Computed values

| crystal | symmetry | theory | remark | mean atomic volume [Å^3/atom] | measured |
|---|---|---|---|---|---|
| In6AlGaN8 | #8 | r²SCAN | - | 14 | - |
| LiBeP | #129 | GGA-PBE | - | 13 | volume = 13.15 Å³/atom (diffraction) |
| Ti2Co2NiSi4 | #156 | SevenNet-l3i5 (machine-learned potential) | - | 14 | - |
| breithauptite (NiSb) | - | PET-OMat-S (machine-learned potential) | - | 17 | volume = 17.22 Å³/atom (diffraction) |
| CoNiTi2O6 | R3 | CHGNet 0.3.0 (machine-learned potential) | not the ground state | 10 | - |
| SnGeSi | C2 | PET-MAD-S 1.6 (machine-learned potential) | - | 25 | - |
| Ti2N2O | #36 | GGA-PBEsol | - | 16 | - |
| Zn3CdTe3Se | R3m | Stillinger-Weber (force field) | - | 28 | - |
| Mn4Ru2SiGe | P-4m2 | GGA-PBEsol | doubtful | 12 | - |
| RbCuTiPN | #25 | MACE-MPA-0 (machine-learned potential) | - | 21 | - |
| Cu5Zn2 | #12 | GGA-PBEsol | - | 12 | - |
| Li4Ta3NbO12 | #146 | GGA-PBEsol | - | 10 | - |
| β1-Cu3Al | #225 | PET-MAD-S 1.6 (machine-learned potential) | - | 12 | - |
| MgScB4 | #71 | r²SCAN | - | 10 | - |
| Li4CaMgSi2 | R3m | GGA-PBEsol | - | 18 | - |
| Sc2Te3 | #166 | PBE+D3(BJ) | - | 28 | Sc2Te3 (Fddd): volume = 29.41 Å³/atom (298 K, diffraction) |
| PbSi3C3Sn | #6 | DFT-LDA | - | 15 | - |
| Cu2SnS3 | Cc | PET-OMat-S (machine-learned potential) | - | 20 | volume = 20.11 Å³/atom (diffraction) |
| TiMoN | P3m1 | GGA-PBEsol | - | 12 | - |
| TiHfCN | #123 | PET-OMat-S (machine-learned potential) | - | 11 | - |
| KNi2In9 | #191 | MACE-MPA-0 (machine-learned potential) | - | 25 | volume = 23.64 Å³/atom (293 K, diffraction) |
| Sr3AsBr3 | #221 | GGA-PBEsol | - | 34 | - |
| RbMo3Te3 | P63/m | PET-OMAD-S (machine-learned potential) | - | 27 | - |
| Co4Cu | #71 | PET-OMat-S (machine-learned potential) | - | 11 | - |